Calculated properties

When orthorhombic CdZn₂Te₂Se (Cmc2₁, #36) is calculated with r2SCAN+rVV10, the E_f is -0.6 eV/atom.

When monoclinic magnesium niobium molybdenum oxide MgNb₈Mo₇O₃₂ (Cm, #8) is calculated with r2SCAN+U, the E_f is -2.6 eV/atom.

We ran QSGW on tetragonal zinc indium lead phosphide ZnIn₂PbP₄ (I4̄2m, #121) and found that its computed bandgap energy is 0.9 eV.

We ran DFT (r2SCAN) on 1T-NbS₂ and found that its magnetic moment per atom is 0.0 μB/atom.

When Bi2O2Se (I4/mmm) is calculated with G0W0@r2SCAN, the computed QP gap at the G0W0 level is 1.24 eV.

When rhombohedral Ga₁₅BAs₁₂P₄ (R3m, #160) is calculated with r2SCANh, the E_f is -0.4 eV/atom.

We ran DFT (r2SCAN) on orthorhombic rubidium vanadium oxide RbVO₃ (Pbcm, #57) and found that its E_f is -2.5 eV/atom.

We ran DFT (LDA) on fluorine in an interstitial position (Fᵢ) in hexagonal niobium molybdenum aluminum carbide Nb₂Mo₂AlC₃ (P6₃/mmc, #194) and found that its binding energy Eb of one inserted F atom is 2.81 eV, its volume change on inserting one F atom is 6.5 Å³ and its total magnetic moment of the cell with one extra F atom relative to the pristine cell is 0.00 Bohr magnetons.

We ran DFT (r2SCAN) on iron in an interstitial position (Feᵢ) in monoclinic titanium tantalum carbide Ti₂TaC₂ (C2/c, #15) and found that its binding energy Eb of one inserted Fe atom is -2.92 eV, its volume change on inserting one Fe atom is 10.5 Å³ and its total magnetic moment of the cell with one extra Fe atom relative to the pristine cell is 0.00 Bohr magnetons.

When orthorhombic scandium manganese germanide ScMnGe (Pnma, #62) is calculated with DFT (r2SCAN), the minimum swap energy ΔE_swap over pairs of unlike atoms is 1.56 eV.

We ran hybrid DFT (HSE06) on rhombohedral yttrium bismuth oxide YBi₃O₆ (R3̄, #148) and found that its computed direct band gap is 3.62 eV.

When the (101) surface of monoclinic lithium lead iodide LiPbI₃ (P2₁/m, #11) is calculated with r2SCAN+rVV10, the surface formation energy is 0.2 J/m².

When monoclinic Pb₁₆Zn₄Ti₃GeNb₈O₄₈ (Cm, #8) is calculated with DFT (r2SCAN), the V/N is 14 A^3/atom.

When tetragonal Sr₁₆Cr₇TiSb₈O₄₈ (I4/m, #87) is calculated with r2SCAN+U (remark: the magnetic order is undecided), the highest magnetic moment on any atom is 2.53 Bohr magnetons, the μ_0M_s is 0.26 T, the abs((N_↑ − N_↓)/(N_↑ + N_↓)) at EF is 100 % and the energy of the lowest non-ferromagnetic order relative to the ferromagnetic state is 4 meV per magnetic atom.

When hexagonal scandium aluminum nitride Sc₄AlN₃ (P6₃/mmc, #194) is calculated with r2SCAN, Reuss's bound at 300 K, the Reuss bulk modulus KR at room temperature (r2SCAN) is 140.5 GPa.

We ran DFT (r2SCAN) on orthorhombic yttrium zirconium phosphide YZr₂P₃ (Immm, #71) and found that its V/N is 20 A^3/atom.

When orthorhombic magnesium cadmium sulfide Mg₂CdS₃ (Cmc2₁, #36) is calculated with r2SCAN+rVV10, the shear modulus of elasticity is 19 GPa and the elastic modulus is 51 GPa.

We ran DFT (r2SCAN) on tetragonal BaAg₂GeS₄ (I4̄2m, #121) and found that its ε∞ (r2SCAN) is 6.00.

When tetragonal sodium yttrium magnesium oxide NaYMg₃₀O₃₂ (P4/mmm, #123) is calculated with DFT (r2SCAN), the E_f is -2.9 eV/atom.

When the (001) surface of tetragonal Ti₃Re₂Cd intermetallic (P4/mmm, #123) is calculated with the study of adsorption in HSE06+D4 (starting from r2SCAN's structures), the ΔE_ads(OH) at the HSE06-D4 level is -1.67 eV, the Cl* adsorption energy ΔE_ads (hybrid DFT, HSE06+D4) is -2.33 eV and the HSE06+D4 adsorption energy difference ΔE_Cl* − ΔE_OH* is -0.66 eV.

We ran r2SCAN+rVV10 on a neutral vacancy on the tellurium sublattice (V_Te) in tetragonal InSb₂Te (P4/mmm, #123) and found that its total magnetic moment difference (cell with one vacancy minus perfect cell) is 0.00 Bohr magnetons.

When rhombohedral ordered ZnSe₀.₇₅S₀.₂₅ (R3m, #160) is calculated with G0W0@r2SCAN, the computed QP gap at the G0W0 level is 2.84 eV.

We ran DFT (r2SCAN) on rhombohedral La₂IrCu₃ intermetallic (R3̄m, #166) and found that its shear modulus of elasticity is 20 GPa and its elastic modulus is 58 GPa.

We ran DFT-PBEsol on the (101̄1) surface of rhombohedral Ca₃Pd₂ intermetallic (R3̄, #148) and found that its work function Φ is 3.0 eV.

We ran r2SCAN+rVV10 on ZrTe4 (P4/mcc) and found that its density ρ is 6.34 g cm⁻³, its energy relative to competing phases is 19 meV atom⁻¹, its cohesive energy of the solid is 3.86 eV/atom and its D(EF) is 0.24 per eV per atom.

We ran r2SCAN+rVV10 on trigonal ordered MoTe₁.₅Se₀.₅ (P3m1, #156) and found that its V/N is 24 A^3/atom.

We ran DFT (r2SCAN) on trigonal scandium iridium carbide Sc₁₅IrC₈ (P3m1, #156) and found that its computed bandgap energy is 0.0 eV.

We ran DFT (r2SCAN) on tetragonal strontium copper nitride Sr₆Cu₃N₅ (P4₂mc, #105) and found that its bulk modulus B is 67 GPa.

We ran PBEsol, harmonic on tetragonal scandium telluride Sc₈Te (I4/mmm, #139) and found that its lowest non-acoustic phonon frequency at Γ using the PBEsol functional (negative values denote imaginary modes) is 90 1/cm, its highest Γ-point phonon frequency without LO-TO splitting (PBEsol) is 209 1/cm, its PBEsol frequency of the softest cell-doubling mode (negative values denote imaginary modes) is 64 1/cm, its most negative phonon frequency (PBEsol, 0 if no imaginary modes) is 0 1/cm, its maximum phonon frequency (PBEsol) is 229 1/cm and its centroid of the PBEsol phonon density of states is 150 1/cm.

When the (210) surface of C15 ZrCo2 (Fd-3m) is calculated with DFT (r2SCAN), the work function Φ is 3.8 eV.

Experiment gives CeCr2B6 (Immm) a volume of 9.40 Å³/atom (diffraction). When CeCr2B6 (Immm) is calculated with DFT (r2SCAN), the V/N is 9 A^3/atom.

We ran DFT (r2SCAN) on tetragonal zirconium copper silicide Zr₄CuSi (P4/mcc, #124) and found that its bulk modulus B is 117 GPa.